Computed values

DFT-r2SCAN run on ZrNi4As2 in P42/mnm finished: volume = 13.2 Å³ per atom
DFT-r2SCAN run on Ag2HgGeSe4 in I-4 finished: volume = 26.6 Å³ per atom
DFT-r2SCAN run on CaGeN2 in R-3m finished: volume = 11.2 Å³ per atom
vdW-DF3-opt2 run on BiAsTeSe2 in R3m finished: volume = 27.5 Å³ per atom
r²SCAN+rVV10 run on SrHg2 in P6/mmm finished: volume = 27.8 Å³ per atom; vs experimental value: volume = 27.13 Å³/atom (diffraction)
DFT-r2SCAN run on AcAg in Pm-3m finished: volume = 30.9 Å³ per atom
r²SCAN+D4 run on TiTeSe in P21/m finished: volume = 25.6 Å³ per atom
DFT-r2SCAN run on Ca2Ni3Ge2 in Pmma finished: volume = 17.8 Å³ per atom
DFT-HSE06 run on NdP3O9 (neodymium metaphosphate) in C2221 finished: volume = 13.6 Å³ per atom; vs experimental value: volume = 13.35 Å³/atom (diffraction)
HSEsol run on Ga7Al8Sb17 in P1, NSP calculation finished: volume = 29.0 Å³ per atom
r²SCAN+rVV10 run on Sc2In2N in R-3m finished: volume = 18.8 Å³ per atom
DFT-r2SCAN run on OsNb8Mo3O32 in P1 finished: volume = 14.0 Å³ per atom
DFT-HSE06 run on Li24Nb7AsO32 in R3m finished: volume = 9.1 Å³ per atom
DFT-r2SCAN run on Ti6PtSb in Pm-3 finished: volume = 16.7 Å³ per atom
DFT-r2SCAN run on Cs3RbEu4Mo8O32 in C2 finished: volume = 16.3 Å³ per atom
DFT-r2SCAN run on DyMgIn in P-62m finished: volume = 25.2 Å³ per atom
optB88-vdW run on La4Se7S in P1 finished: volume = 25.8 Å³ per atom
DFT-r2SCAN run on Mg7In5 in C2/m finished: volume = 23.1 Å³ per atom
r²SCAN+rVV10 run on Ti8Sn in Cmcm finished: volume = 17.6 Å³ per atom
DFT-r2SCAN run on Mg2ZrCu in P4/mmm finished: volume = 18.8 Å³ per atom
DFT-r2SCAN run on CaGa2Se4 (calcium selenogallate) in Cccm finished: volume = 25.5 Å³ per atom; vs experimental value: CaGa2Se4 (Fddd): volume = 25.00 Å³/atom (diffraction)
r²SCAN+rVV10 run on ThRu2P2 in Pnma finished: volume = 16.3 Å³ per atom
DFT-PBEsol run on AlTi7N8 in Fm-3m finished: volume = 9.2 Å³ per atom
DFT-r2SCAN run on PrCuGe in P63/mmc finished: volume = 21.2 Å³ per atom